With DFT (r2SCAN), we obtain for orthorhombic FeGe4La2 (Amm2) a net moment of 0.38 μB/atom.
With r²SCAN+SOC, we obtain for tetragonal Ba2FeO6Ta (P4/mmm) ((001) biaxial strain, ε = +1.6%) (remark: not the ground state) a computed band gap of 0.00 eV.
In the lab, unstrained OZn (P63mc) shows an electron mass of 0.28 m_e (density-of-states). Calculations on trigonal OZn (P3m1) ((0001) plane strained biaxially by +3.6%, remaining dimensions unchanged) with DFT (r2SCAN) yield a mean electron mass of 0.17 m_e.
Calculations on cubic Ag3HfNaTe4 (P-43m) (uniaxial strain ε = +2.4% along [001]) with DFT (LDA) yield a mean electron mass of 0.40 m_e.
Calculations on rhombohedral Mg2Nb2O8Sr (R3m) with r²SCAN-L yield an energy of formation of -2.72 eV/atom.
Calculations on Mg5Sc3 (Cmmm) with TM yield a computed band gap of 0.00 eV.
Calculations on Sc4Ir3 (R-3m) with DFT (PBEsol) yield a bulk modulus of 139 GPa.
Experiment gives VRu (Pm-3m) a volume of 13.37 Å³/atom (diffraction). Calculations on B2 VRu (Pm-3m) with r²SCAN+rVV10 yield a volume of 13.3 Å³/atom.
Calculations on cubic AlMnRuZr (F-43m) (uniaxial strain ε = +0.8% along [001]) with DFT (PBEsol) yield a density of states within about 0.2 eV of the Fermi level of 1.099 states/eV per atom, a mean Fermi velocity of 1.667 10⁵ m/s, a spin polarisation near the Fermi level of -90.56 %, a largest spin moment on one atom of 1.967 μB, a magnetocrystalline anisotropy (positive for an easy axis) of 0.019 meV/atom and a magnetocrystalline anisotropy per volume (positive for an easy axis) of 0.208 MJ/m³.
With SevenNet-l3i5 (machine-learned potential), we obtain for LiIn3P2Te2 (P-4m2) an elastic constant C44 of 18.71 GPa, a Poisson's ratio (Hill average) of 0.260, a longitudinal speed of sound in a polycrystal of 3.486 km/s, a transverse speed of sound in a polycrystal of 1.986 km/s and an elastic Debye temperature of 211.5 K.
With MACE-MPA-0 (machine-learned potential), we obtain for rhombohedral Ag3Br8Cu (R-3m) (pressurized to 4 GPa) a volume of 24.2 Å³/atom.
In experiments on CH3Cl3Sn (Pnma) at ambient pressure, the volume is 20.38 Å³/atom (293 K, diffraction). Calculations on orthorhombic CH3Cl3Sn (Pnma) (pressurized to 2 GPa) with rVV10 yield a volume of 16.8 Å³/atom.